Sc2Zn2AsSbO2 in P4mm by PET-MAD-S 1.6 (machine-learned potential) => volume per atom 16.6 Å³/atom
ordered In0.5Al0.5P0.5As0.5 in No. 25 by DFT (LDA) => volume per atom 23.4 Å³/atom
CuInAl3GaO8 in No. 160, under biaxial strain of -1.5% in the (0001) plane by DFT (PBEsol) => volume per atom 10.0 Å³/atom
strontium hexafluoroplumbate (SrPbF6) in No. 149 by PET-MAD-S 1.6 (machine-learned potential) => volume per atom 18.5 Å³/atom [expt.: SrPbF6 (P42/mmc): volume = 15.20 Å³/atom (diffraction)]
HfZrCoNi in No. 38, under biaxial strain of +2% in the (001) plane by DFT (r2SCAN) => volume per atom 16.2 Å³/atom
InAl2P3 in No. 44, under biaxial strain of +2.4% in the (001) plane by SevenNet-0 (machine-learned potential) => volume per atom 22.9 Å³/atom
K2H2TeS in No. 8 by DFT (PBEsol) => volume per atom 24.0 Å³/atom
AgCuHgSiS4 in No. 82 by B3PW91 => volume per atom 21.1 Å³/atom
Cu3Mn in R-3m by DFT (r2SCAN) (remark: not the ground state) => volume per atom 12.4 Å³/atom
Mg4ZnCdS6 in No. 12 by DFT (LDA) => volume per atom 17.2 Å³/atom
rhombohedral perovskite potassium niobate by vdW-DF => volume per atom 13.9 Å³/atom [expt.: KNbO3 (P4mm): volume = 12.98 Å³/atom (diffraction)]
WIr2In in No. 123 by hybrid DFT (HSE06) => volume per atom 15.7 Å³/atom
Mg5ZnO6 in Amm2 by BLYP+D3(BJ) => volume per atom 11.2 Å³/atom
WVSiGe3 in No. 38 by PET-OMAD-S (machine-learned potential) => volume per atom 14.2 Å³/atom
SrMn2Bi2 in No. 139, under 0.5 GPa pressure by DFT (r2SCAN) => volume per atom 28.0 Å³/atom
ordered Si0.5Ge0.3Sn0.2 in No. 160, under 4 GPa pressure by DFT (PBEsol) => volume per atom 22.3 Å³/atom
MgAl2SeS3 in No. 8 by DFT (r2SCAN) => volume per atom 22.7 Å³/atom
Al3PSb2 in No. 119 by PET-OMAD-S (machine-learned potential) => volume per atom 25.9 Å³/atom
Ta5VN6 in P-6 by DFT (PBEsol) => volume per atom 10.9 Å³/atom
MoGeP in No. 129 by hybrid DFT (HSE06) => volume per atom 14.8 Å³/atom
Ge3S5Te in No. 157 by DFT (LDA) => volume per atom 20.3 Å³/atom
V2CAl in No. 166 by SG4 => volume per atom 11.9 Å³/atom
copper metasilicate (CuSiO3) in No. 51, +3% axial strain in the [010] direction by PET-OMat-S+D3(BJ) (machine-learned potential) (remark: not the ground state) => volume per atom 11.7 Å³/atom [expt.: unstrained CuSiO3 (R-3): volume = 15.50 Å³/atom (diffraction)]
Ca2IrGaN in No. 123 by DFT (LDA) => volume per atom 17.9 Å³/atom